DFT results

[PBE] B2C2Cd3Sn3 [#187], biaxial ε_∥ = +0.8%, (0001) plane: unit cell dimension a = 3.901 Å, length of lattice vector c = 14.06 Å, mass density = 6.623 g/cc, ⟨d_NN⟩ = 2.344 Å, shortest center-to-vertex distance in the C coordination polyhedron = 2.252 Å, distance from carbon to the furthest atom in its first coordination sphere = 2.495 Å
[PBE] Al6N5P [#8], biaxial ε_∥ = -1%, (001) plane (remark: doubtful): direction-averaged hole mass m_h (harmonic mean) = 0.398 m₀
[PBEsol0] Ba2O6SnTi [#123]: theoretical E_g (direct) = 4.158 eV
[vdW-DF] Ag3AuMg4 [#229], biaxial ε_∥ = -0.75%, (001) plane (remark: doubtful): electronic density of states near the Fermi level (within about 0.2 eV) = 0.291 states/eV per atom
[PBEsol] IrMoRu5W [#38]: electronic density of states near the Fermi level (within about 0.2 eV) = 0.842 states/eV per atom
[r2SCAN] wurtzite InN [P63mc]: cell volume per atom = 15.6 Å3/atom; vs measured: volume = 15.39 Å³/atom (diffraction)
[PBE] wurtzite aluminum nitride [#186]: unit cell dimension a = 3.136 Å, length of lattice vector c = 5.028 Å, mass density = 3.179 g/cc, ⟨d_NN⟩ = 1.906 Å; vs measured: a = 3.111, c = 4.974 Å (hexagonal, ceramic, after sintering at 4.95 GPa and 1700 C, X-ray diffraction), density = 3.3 g/cm³ (ceramic, 99% purity)
[PET-OMAD-S (machine-learned potential)] rutile TiO2 [P42/mnm]: incompressibility = 218 GPa; vs measured: bulk modulus = 215 GPa (rutile)
[r2SCAN] HfN5Zr4 [#87]: unit cell dimension a = 7.230 Å, length of lattice vector c = 4.575 Å, mass density = 8.519 g/cc, ⟨d_NN⟩ = 2.261 Å
[PBEsol] Si2TiW [#6], uniaxially strained by -0.8% along [100]: electronic density of states near the Fermi level (within about 0.4 eV) = 0.559 states/eV per atom, energy difference ΔE with respect to the unstrained lattice = 1.083 meV per atom, σ (uniaxial, tension positive) = -2.961 GPa
[PET-OMAD-S (machine-learned potential)] Hf3O8Zr [#121], biaxial ε_∥ = -1.2%, (100) plane: energy difference ΔE with respect to the unstrained lattice = 4.121 meV per atom, average in-plane stress (σ_xx + σ_yy)/2 (tensile > 0) = -5.180 GPa
[r2SCAN] N8Nb3Ta3V2 [#156], uniaxially strained by -1% along [11-20]: electronic density of states near the Fermi level (within about 0.4 eV) = 0.101 states/eV per atom, energy difference ΔE with respect to the unstrained lattice = 1.880 meV per atom, σ (uniaxial, tension positive) = -5.703 GPa